First-principles data

Formula & Symmetry & experiment & Functional & Volume [Å³/atom] \\
\hline
Y4PdAu3 & Pmm2 & - & r²SCAN & 23.5 \\
K4Ac3BiO8 & R-3m & - & r²SCAN & 19.4 \\
Sc3Ir4Ga & Pmmm & - & r²SCAN & 15.8 \\
Li2AgBi & F-43m & volume = 19.10 Å³/atom (diffraction) & r²SCAN & 19.6 \\
C14H16B2F4N4 & P2_1/c & - & r2SCAN+rVV10 & 8.9 \\
Y2CrSbO7 & Imma & - & r2SCAN+U & 12.0 \\
Tl2Pt(IO3)6 & R-3 & - & r²SCAN & 16.0 \\
In3GaSb4 & I-42m & - & r2SCAN+rVV10 & 33.0 \\
Ca2Pt3ZnSn4 & P-4m2 & - & r²SCAN & 22.3 \\
Rb3PaF8 & I4/mmm & - & r²SCAN & 19.4 \\
Li2ZnI3Br & Pmn2_1 & - & r2SCAN+rVV10 & 32.3 \\
Zn7Ga4Al & P-3m1 & - & r²SCAN & 15.5 \\
Sr2RuSbO6 & P2_1/c & - & r²SCAN & 12.7 \\
SrBi4Fe5O15 & P1 & - & r2SCAN+U & 13.3 \\
Co2Fe3Sn(PO4)6 & P1 & - & r2SCAN+U & 12.2 \\
Rb5N2I4 & P2/m & - & r2SCAN+rVV10 & 38.1 \\